First-principles data

When BaMg(CO3)2 [R-3m] is calculated with DFT-HSE06, the calculated Eg (direct) is 6.15 eV and the calculated band gap including spin-orbit coupling is 6.05 eV.

We ran DFT-HSE06 on Ge7Si25 [P1] and found that its calculated Eg (direct) is 1.18 eV and its calculated band gap including spin-orbit coupling is 1.03 eV.

We ran DFT-HSE06 on the lithium platinum rhodium oxide Li3PtRh3O8 [R-3m] and found that its calculated Eg (direct) is 3.29 eV, its calculated band gap including spin-orbit coupling is 3.33 eV and its calculated Eg^dir (with SOC) is 3.33 eV.

We ran DFT-HSE06 on 57R-SiC [R3m] and found that its calculated Eg (direct) is 3.94 eV and its calculated band gap including spin-orbit coupling is 2.73 eV. In experiments on SiC (3C, F-43m), the smallest direct gap is 6.0 eV (298 K). In experiments on SiC (6H, P63mc), the band gap is 2.86 eV (298 K, indirect).

When the cesium lead chromium bromide Cs2PbCrBr6 [I4/mmm] is calculated with DFT-HSE06, the calculated Eg (direct) is 1.39 eV.

When CeSI [Pbca] is calculated with DFT-HSE06, the calculated Eg (direct) is 2.78 eV.

When the zinc scandium gallium oxide ZnScGaO4 [Imma] is calculated with DFT-HSE06, the calculated Eg (direct) is 4.56 eV and the calculated band gap including spin-orbit coupling is 4.49 eV.

We ran DFT-HSE06 on double perovskite Gd2MgIrO6 and found that its calculated Eg (direct) is 1.40 eV.

When the rubidium europium bromide RbEuBr3 [I4/mcm] is calculated with DFT-HSE06, the calculated Eg (direct) is 2.94 eV.

When the scandium americium niobium oxide ScAm2NbO6 [P21/c] is calculated with DFT-HSE06, the calculated Eg (direct) is 0.90 eV.

We ran DFT-HSE06 on the cesium zirconium tungsten oxide Cs2ZrW3O12 [C2] and found that its calculated Eg (direct) is 4.42 eV, its calculated band gap including spin-orbit coupling is 4.35 eV and its calculated Eg^dir (with SOC) is 4.39 eV. When CsZr0.5W1.5O6 (alloy, Fd-3m) is measured, the band gap is 3.5 eV (diffuse reflectance).

When KPrS2 [R-3m] is calculated with GW (G₀W₀@r²SCAN) (remark: 4f levels left out), the calculated Eg (direct) is 4.37 eV, the Z factor at the valence band edge is 0.77 and the spectral weight of the quasiparticle peak at the CBM is 0.81.

We ran DFT-HSE06 on the cerium aluminum carbide CeAl4C4 [I4/m] and found that its calculated Eg (direct) is 1.09 eV and its calculated band gap including spin-orbit coupling is 0.75 eV.

When the barium lanthanum rhodium oxide Ba3LaRhO6 [R-3c] is calculated with DFT-HSE06, the calculated Eg (direct) is 3.62 eV and the calculated band gap including spin-orbit coupling is 3.55 eV.

When the potassium copper magnesium selenide KCuMgSe2 [P2/c] is calculated with DFT-HSE06, the calculated Eg (direct) is 3.28 eV and the calculated band gap including spin-orbit coupling is 3.21 eV.

When SrMnO4 [P21/c] is calculated with DFT-HSE06, the calculated Eg (direct) is 1.76 eV.

When the yttrium vanadium tungsten oxide YVW2O8 [P2/c] is calculated with DFT-HSE06, the calculated Eg (direct) is 1.03 eV.

When the cesium nickel oxide CsNiO2 [C2/c] is calculated with DFT-HSE06, the calculated Eg (direct) is 3.27 eV.

We ran DFT-HSE06 on the copper scandium telluride CuSc5Te8 [F-43m] and found that its calculated Eg (direct) is 1.20 eV, its calculated band gap including spin-orbit coupling is 0.96 eV and its calculated Eg^dir (with SOC) is 0.96 eV.

When CsSmGeSe4 [P212121] is calculated with DFT-HSE06 (remark: 4f levels left out), the calculated Eg (direct) is 2.63 eV. In experiments on it, the band gap is 2.2 eV.

We ran DFT-r2SCAN on CsZrBS4 [P21/m] and found that its calculated Eg (direct) is 1.58 eV.

When intermetallic Fr3Ag3Bi2 [R-3m] is calculated with DFT-HSE06, the calculated Eg (direct) is 1.78 eV, the calculated band gap including spin-orbit coupling is 1.17 eV and the calculated Eg^dir (with SOC) is 1.49 eV.

We ran DFT-HSE06 on the sodium neptunium sulfide Na4NpS5 [I4/m] and found that its calculated Eg (direct) is 1.56 eV.

When the rubidium silver fluoride RbAg2F3 [Pmmn] is calculated with DFT-HSE06, the calculated Eg (direct) is 3.23 eV and the calculated band gap including spin-orbit coupling is 2.03 eV.